Computed values

DFT-PBE predicts that a (110) film of TiAl (~10 Å thick ({100} of the parent cubic lattice), outermost Al replaced by Si) has a net spin moment of 0.01 μ_B/atom.
rev-vdW-DF2 predicts that I substituting for Te in Hf2ZrSe5Te (P3m1, trigonal) (on 1 of 4 sublattice sites) (remark: doubtful) has a DOS within ~0.4 eV of EF of 0.167 states/eV per atom.
PBE+D3(BJ) gives rhombohedral BiI3 a relative permittivity εr (electronic contribution, averaged over directions) of 6.812, a mean long-wavelength refractive index of 2.610 and a double refraction (ne − no) of -0.256. When BiI3 (R-3) is measured, the electronic permittivity is 7.1 (in the basal plane), the refractive index is 3.13 (single crystal, at 1000 nm) and the size of the birefringence is 0.22 (single crystal, at 1200 nm, 295 K, uniaxial negative).
WC gives Ti2TaVSi8 (C222) a DOS within ~0.4 eV of EF of 0.314 states/eV per atom.
DFT-PBEsol gives the (001) surface of LiAlO2 (P41212) (4.7 Å film) a conduction band minimum below the vacuum level of 2.60 eV.
DFT-HSE06 gives a sheet of CoNiBr4 (C2/m, monoclinic) (2 layers thick) a net spin moment of 0.83 μ_B/atom.
DFT-PBE predicts that a neutral Ge vacancy (site 6 of 12) in SnPbSi10Ge12 (P1, triclinic) (24 atoms per supercell, pure elements as reference) has a defect formation enthalpy ΔHf of 2.27 eV.
DFT-PBEsol predicts that HgGeSb2 (R3m, rhombohedral) has a volume of 31.7 A^3/atom.
DFT-PBE gives a neutral Mn vacancy in LiMnNbO4 (P4_322, tetragonal) (28 atoms per supercell, pure elements as reference) a defect formation enthalpy ΔHf of 1.59 eV.
PBE0@PBE predicts that a (110) film of CsCl (~8 Å thick, outermost Cs replaced by Rb) has a calculated VBM–CBM gap of 6.27 eV.
RPBE gives a (100) film of NiSi (thickness ≈ 10 Å) a work function Φ of 4.71 eV.
PBEsol+D3 gives a (100) slab of KH2N (P4_2/ncm, tetragonal) (9.9-Å-thick slab) a conduction band minimum below the vacuum level of 1.39 eV.
DFT-r2SCAN gives a neutral vanadium vacancy in VSi2 (P3_112, trigonal) (periodic cell with 27 atoms) a DOS within ~0.4 eV of EF of 0.400 states/eV per atom.
DFT-PBEsol gives Ti2TaAlC2 (P6_3/mmc, hexagonal) a lattice constant a of 3.090 Å and a lattice constant c of 18.52 Å.
DFT-PBE gives a (010) slab of GeSi7 (Cmm2, orthorhombic) (H-capped slab of thickness 4.7 Å) a conduction band minimum below the vacuum level of 4.00 eV.
DFT-PBEsol predicts that Na2TaNbO6 (R3, rhombohedral) has a mass density of 5.808 g cm⁻³, a mean nearest-neighbour distance of 2.020 Å, a lattice constant a of 5.492 Å, a lattice constant c of 13.65 Å, an average distance from Nb to its 6 nearest neighbors of 1.984 Å and an average distance from Ta to its 6 nearest neighbors of 1.988 Å.
DFT-PBEsol predicts that GeSi5 (Pm, monoclinic) has a volume of 20.4 A^3/atom.
DFT-PBEsol predicts that Mg3Zn2CdO6 (Pm, monoclinic) has a volume of 12.5 A^3/atom.
DFT-PBEsol predicts that a (010) film of FeCoB2 (around 8 Å in thickness, indices relative to the ordered structure's axes) has a net spin moment of 0.38 μ_B/atom.
DFT (LDA) predicts that a sheet of FeS (P4/nmm, tetragonal) (2 layers thick) (remark: doubtful) has a work function Φ of 4.79 eV.
PET-OMat-S (machine-learned potential) predicts that Hg substituting for B in calcite-type InBO3 (on 1 of 8 sublattice sites) has an energy of substitution of 9.15 eV.
DFT-PBE gives the (11-20) surface of MgPbSeTe (R3m) (4.3 Å film) a surface formation energy of 0.16 J/m2.
DFT-PBEsol predicts that a (110) slab of HfTiO4 (I4_1md, tetragonal) (4.7-Å-thick slab) has a mean nearest-neighbour distance of 1.854 Å, a height difference between the highest and lowest nuclei in the film of 4.177 Å and a separation of the closest pair of atoms of 1.813 Å.
HSE06@PBE gives the (010) surface of Ge3Si (Imm2) (13.1 Å film, hydrogen-capped) a conduction band minimum below the vacuum level of 3.48 eV.